Simulation summary

Crystal, Symmetry, System, observed, Functional, Remark, Result
GeSi5C5Sn, P3m1, -2.4% biaxial strain in the (0001) plane, -, LDA, -, average DOS within approximately ±0.4 eV of the Fermi level 0.149 states/eV per atom
CuCd, Pm-3m, +0.5% biaxial strain in the (001) plane, -, PBEsol, without LO-TO splitting, highest Γ-point phonon frequency 168 cm-1
tetragonal HfSnO4, P-4m2, 3 GPa, -, vdW-DF-C09, -, calculated energy gap 1.70 eV
orthorhombic MgSO4 (magnesium sulfate), Cmcm, -, -, HSE06@PBE, -, calculated direct band gap 7.816 eV
trigonal Sn2Si4C5Ge, P3m1, ε_biax = +2% in the (0001) plane, -, LDA, -, calculated energy gap 0.00 eV
hexagonal HfZrRe2Si2, P-62m, -, -, PBEsol, -, average DOS within approximately ±0.4 eV of the Fermi level 0.263 states/eV per atom
orthorhombic HfSn2SiO8, Cmm2, uniaxial strain ∥ [010]: -1.5%, -, r²SCAN+rVV10, -, electron effective mass m* 0.34 mₑ
trigonal WSSe, P-3m1, uniaxial strain ∥ [11-20]: +2%, -, SevenNet-0+D3(BJ) (machine-learned potential), -, ΔE vs. the undeformed cell 2.620 meV per atom; longitudinal stress in uniaxial tension (+) or compression (−) 2.254 GPa
rock salt lithium hydride, -, uniaxial strain ∥ [110]: +1.5%, -, GW (G0W0 from PBE), -, calculated energy gap 4.74 eV
monoclinic ScAlN2, C2/m, ε_biax = +1.6% in the (010) plane, -, PBE, -, electron effective mass m* 0.36 mₑ
LuInAl2As4, P4/mmm, -, -, LAK, -, average DOS within approximately ±0.2 eV of the Fermi level 0.283 states/eV per atom
NbWSe4, P-3m1, -, -, r²SCAN+D3(BJ), -, crystallographic density Dx 7.706 g/cm^3; nearest-neighbor distance averaged over all atoms 2.562 Å; lattice parameter a 3.376 Å; lattice parameter c 25.88 Å; average distance from the Nb site to its 6 nearest neighbors 2.579 Å
hexagonal In2GaAlO6, P-6m2, -, -, r²SCAN, -, lowest Γ-point phonon frequency excluding acoustic modes (imaginary reported as negative) 91.53 cm-1
cubic PrAu2Cd, Fm-3m, ε_biax = +1.5% in the (001) plane, -, PBEsol, not the ground state, total magnetic moment per atom 0.58 μB/atom
orthorhombic HfTaSi, Pnma, -, -, PBEsol, -, average DOS within approximately ±0.4 eV of the Fermi level 0.502 states/eV per atom; Hill-averaged shear modulus GH 99.02 GPa; Hill Young's modulus EH 251.4 GPa; Voigt-Reuss-Hill Poisson ratio ν_VRH 0.269; polycrystalline P-wave velocity 5.017 km s⁻¹; transverse sound velocity vt of the polycrystalline aggregate 2.818 km s⁻¹
Be2InN2Cl, P-6m2, on the lattice of Be2YN2Cl, -, PBE, -, electron effective mass m* 0.24 mₑ
trigonal Li2ZrN2 (lithium zirconium nitride), P-3m1, "uniaxially strained by +3% along [11-20], zero transverse strain", -, PBEsol, without LO-TO splitting, highest Γ-point phonon frequency 610 cm-1
orthorhombic WReO6, Pmma, -, -, r²SCAN+rVV10, doubtful, average DOS within approximately ±0.4 eV of the Fermi level 0.190 states/eV per atom
AlB3N4, Pmm2, at 4 GPa, -, r²SCAN+D3(BJ), -, calculated energy gap 2.42 eV
Ge7Si5, P3m1, +3% biaxial strain in the (10-10) plane, -, PBEsol, -, ΔE vs. the undeformed cell 19.72 meV per atom; half-trace of the in-plane stress tensor (compression negative) 4.737 GPa
12R-lead iodide, -, -, "PbI2 (P-3m1): formation enthalpy -175.5 kJ/mol, or -0.6063 eV/atom (standard enthalpy quoted from a thermochemical table)", r²SCAN+rVV10, -, formation energy -1.01 eV atom⁻¹
cubic Ru2AlO4, Fd-3m, lattice parameters set to Fe2AlO4 values, -, PBEsol, doubtful, average DOS within approximately ±0.4 eV of the Fermi level 0.521 states/eV per atom; spin polarization near EF -30.21 %
monoclinic CdMgW2O8, P2, -, -, PBE, -, calculated direct band gap 3.136 eV
C15 ZrZn2, Fd-3m, -, volume 16.86 Å³/atom (diffraction), PBEsol, -, atomic volume 16.1 Å³/atom